{"compound": "NdNiSiN", "space_group": "#129", "method": "DFT (PBEsol)", "remark": "4f moments left out", "magnetization M [μB/atom]": 0.00}
{"compound": "InSiTe", "space_group": "R-3m", "system": "bands: hse06, direction: fastest, kelvin: 300, field: 20, length: 50, height: 0.3", "method": "ensemble Monte Carlo (on r2SCAN's valleys corrected by HSE06, with an input set by hand)", "remark": "with an input chosen by hand", "peak electron drift velocity [10⁷ cm/s]": 0.90, "electric field to reach 90% of the maximum electron drift velocity [kV/cm]": 27, "drop in electron drift velocity from its peak to its value at twice the peak field [%]": 14, "electron drift velocity at 20 kV/cm [10⁷ cm/s]": 0.706, "average energy per electron in an electric field of 20 kV/cm [eV]": 0.065, "average electron velocity over the first 50 nm at 20 kV/cm [10⁷ cm/s]": 0.68}
{"compound": "Cs6PbSe4", "space_group": "#186", "system": "(0001) slab", "method": "r2SCAN+rVV10", "surface energy γ [J m-2]": 0.28}
{"compound": "MgGa2N2", "space_group": "R-3m", "method": "perturbation theory (r2SCAN)", "high-frequency dielectric constant ε_∞ used in the AMSET calculation": 6.5}
{"compound": "NdRu2B2", "space_group": "#70", "method": "DFT (r2SCAN)", "density ρ [g/cm³]": 8.26, "E_compound − E_competing phases [meV per atom]": -61, "D(E_F) [per eV per atom]": 0.38}
{"compound": "Bi2SeS2", "space_group": "#62", "method": "HSE06+D3", "calculated smallest valence-to-conduction band separation at the same k-point [eV]": 1.88, "density ρ [g/cm³]": 7.49, "E_compound − E_competing phases [meV per atom]": 13}
{"compound": "ZrSiPo", "space_group": "P4/nmm", "system": "spin-orbit: if heavy", "method": "the Boltzmann equation for a metal (r2SCAN, scaled by Ziman's formula, with PBEsol's spin-orbit correction)", "r2SCAN Ziman electron-phonon resistivity at 77 K, SOC-corrected where applicable [μΩ-cm]": 4.25}
{"compound": "Sr3Cu4Ge4", "space_group": "Immm", "method": "DFT (r2SCAN)", "volume per atom [Å^3/atom]": 20.9}
{"compound": "BaSn3O4", "space_group": "#190", "method": "DFT (r2SCAN)", "r2SCAN Boltzmann-transport lattice thermal conductivity κ_l along the best-conducting direction at 300 K [W m⁻¹ K⁻¹]": 6.88}
{"compound": "CaNb2O4", "space_group": "Pbcm", "method": "Slack's formula on r2SCAN's elastic constants", "lattice thermal conductivity at 300 K from the Slack model [W m⁻¹ K⁻¹]": 7.1}
{"compound": "Li2Cr3SbO8", "space_group": "P63mc", "method": "r2SCAN+DMFT at 600 K with no U on the anions, paramagnetic, at long wavelengths", "DMFT refractive index n in the long-wavelength limit": 2.187}
{"compound": "MgSnO3 (magnesium metastannate)", "space_group": "#161", "method": "ensemble Monte Carlo (on r2SCAN's valleys corrected by HSE06)", "average electron velocity over the first 50 nm at 300 kV/cm [10⁷ cm/s]": 1.79, "electron drift velocity at 300 kV/cm [10⁷ cm/s]": 1.85}
{"compound": "rippite (KNbSi2O7)", "method": "hybrid DFT (HSE06)", "volume per atom [Å^3/atom]": 14.3, "experiment": "volume 14.13 Å³/atom (diffraction)"}
{"compound": "La2GeAs", "space_group": "#63", "method": "DFT (r2SCAN)", "bulk elastic modulus [GPa]": 66}
{"compound": "V6Mo", "space_group": "#148", "system": "(32-51) slab", "method": "DFT (r2SCAN)", "surface energy γ [J m-2]": 2.95}
{"compound": "Zn2TeSe", "space_group": "#122", "method": "hybrid DFT (HSE06)", "enthalpy of formation [eV atom⁻¹]": -0.73}
{"compound": "RhV2Se4", "space_group": "#12", "method": "DFT (r2SCAN)", "enthalpy of formation [eV atom⁻¹]": -0.82}
{"compound": "Zr9TiIn2", "space_group": "#123", "method": "DFT (r2SCAN)", "G-modulus [GPa]": 49, "Young's modulus E [GPa]": 125}
{"compound": "Y2Ir2Sn", "space_group": "#71", "method": "r2SCAN+rVV10", "G-modulus [GPa]": 46, "Young's modulus E [GPa]": 125}
{"compound": "Ca2MnO4 (dicalcium manganate)", "space_group": "#139", "method": "r2SCAN with the gap of HSE06, with independent particles", "Im(ñ) of the film at 248 nm": 1.31, "index of refraction of the film at 248 nm": 2.33}
{"compound": "CaMg4Zn", "space_group": "Pmma", "method": "DFT (r2SCAN)", "density ρ [g/cm³]": 2.34, "E_compound − E_competing phases [meV per atom]": 12, "cohesive energy [eV atom⁻¹]": 1.84, "D(E_F) [per eV per atom]": 0.43}
{"compound": "BiScO3", "space_group": "R3c", "method": "hybrid DFT (HSE06)", "highest zone-centre vibrational wavenumber from HSE06, excluding the LO shift [cm⁻¹]": 680, "IR intensity of the strongest mode (HSE06) [km/mol per formula unit]": 1341, "total IR intensity per unit volume (HSE06) [km/mol per Å³]": 79.52, "HSE06 IR intensity ratio I_max/ΣI [%]": 24}
{"compound": "SrPdIn4", "space_group": "#63", "method": "linear response in r2SCAN", "r2SCAN e-ph coupling parameter λ (incl. SOC correction, if any)": 0.43}
{"compound": "RbAu3Ga2", "space_group": "#62", "method": "DFT (r2SCAN)", "density ρ [g/cm³]": 10.17, "E_compound − E_competing phases [meV per atom]": -22, "cohesive energy [eV atom⁻¹]": 3.14, "D(E_F) [per eV per atom]": 0.28}